[hybrid DFT (HSE06)] CsDyZnTe₃ (space group Cmcm, orthorhombic) (remark: 4f levels left out): calculated band gap = 2.15 eV [observed: band gap 2.12 eV (orthorhombic, approximate)]
[BEEF-vdW] rock-salt YSb: volume = 30.2 Å³ per atom [observed: volume 29.28 Å³/atom (diffraction)]
[MS2] chalcanthite (CuSO₄·5H₂O): volume = 8.7 Å³ per atom [observed: volume 8.72 Å³/atom (diffraction)]
[RPBE] rutile RuO₂: spin moment of Ru = 0.00 μB
[rev-vdW-DF2] sulvanite Cu₃NbS₄: formation energy = -0.62 eV per atom
[MS2] Bi₃(TeO₆)(BO₃) (space group P6₃, hexagonal): formation energy = -1.49 eV per atom
[vdW-DF2] NaBO₂ (space group R3̄c, rhombohedral): volume = 11.3 Å³ per atom [observed: volume 11.08 Å³/atom (diffraction)]
[AM05] gamma-CuI (space group F-43m): formation energy = -0.09 eV per atom [observed: formation enthalpy -16.4 kcal/mol (298 K)]
[r²SCANh] olivine-type Tm₂ZnS₄ (remark: 4f levels left out): calculated least direct gap = 3.38 eV [observed: band gap 3.6 eV (olivine type)]
[HSEsol] hcp Cd (space group P6₃/mmc, hexagonal): elastic constant C33 = 58.2 GPa, elastic constant C44 = 27.8 GPa, elastic constant C66 = 45.0 GPa [observed: C33 51.3 GPa (hexagonal, single crystal, 293 K, isothermal), C44 18.5 GPa (hexagonal, single crystal, 293 K, ultrasonic), C66 36.5 GPa (hexagonal, single crystal)]
[SCAN] Ruddlesden-Popper Sr₂TiO₄ (space group I4/mmm, tetragonal): lattice constant a = 3.876 Å, lattice constant c = 12.569 Å [observed: a = 3.88, c = 12.6 Å (K2NiF4 type, X-ray diffraction)]
[HSE06+D3] RbPb2Br5 (space group I4/mcm): formation energy = -1.26 eV per atom
[DFT (PBEsol)] rutile MgF₂ (space group P4₂/mnm, tetragonal): bulk modulus = 98 GPa [observed: bulk modulus 101 GPa (TiO2 type)]
[optB86b-vdW] α-SnSe: elastic constant C33 = 39.7 GPa, elastic constant C44 = 38.3 GPa, elastic constant C66 = 15.3 GPa
[DFT (PBEsol)] CsCl-type YCu: lattice constant a = 3.425 Å [observed: a = 3.476 Å (CsCl type, 298 K)]
[SCAN] CsTi3Bi5 (space group P6/mmm): net magnetic moment = 0.00 μB per atom